DFT results

Calculations on SrPtAuZn [#160] with HSE06 yield a V/N of 23.0 Å3/atom.
Calculations on chalcopyrite ZnGeP2 [I-42d] (-1.5% biaxial strain in the (001) plane) with SCAN yield a V/N of 19.5 Å3/atom. In the lab, unstrained ZnGeP2 (I-42d) shows a volume of 20.05 Å³/atom (diffraction).
With MACE-MPA-0 (machine-learned potential), we obtain for Ga5P3As2 [#5] a V/N of 21.9 Å3/atom.
With r2SCAN, we obtain for Ca3PbF8 [#221] (biaxial ε∥ = +1.6%, (001) plane) a V/N of 14.7 Å3/atom.
Calculations on SrSn2Sb2 [#12] with r2SCAN yield a V/N of 32.8 Å3/atom.
Calculations on TiRhCu [#15] (biaxial ε∥ = +1.5%, (010) plane) with r²SCAN+D3(BJ)-ATM yield a V/N of 14.0 Å3/atom.
With LDA, we obtain for Ni2Ga2Si [#164] a V/N of 12.6 Å3/atom.
With PBEsol, we obtain for Ti6AgAl [#187] a V/N of 16.3 Å3/atom.
With WC, we obtain for MgHgS2 [#115] (-2% axial strain in the [100] direction) a V/N of 23.9 Å3/atom.
Calculations on Sr2AuBiO6 [#12] (biaxial ε∥ = +1.6%, (010) plane) with PBEsol yield a V/N of 15.2 Å3/atom.
With WC, we obtain for half-Heusler MgPtSb a V/N of 21.0 Å3/atom.
Calculations on Ti2VSi2 [P4/mbm] (-0.5% uniaxial strain along [110]) with BEEF-vdW yield a V/N of 14.5 Å3/atom.
With LDA, we obtain for InGaSeTe [#156] (biaxial ε∥ = -0.5%, (0001) plane) a V/N of 28.1 Å3/atom.
With SG4, we obtain for Cd2GeSiAs4 [#82] (under an applied pressure of 6 GPa) a V/N of 22.4 Å3/atom.
Calculations on In6NP4As [P3m1] (at 2 GPa) with GFN1-xTB (tight binding) yield a V/N of 24.5 Å3/atom.
With SCAN+rVV10, we obtain for RaAu2I6 [#139] (remark: doubtful: the cell's symmetry or starting geometry may have kept it from a lower structure) a V/N of 37.5 Å3/atom.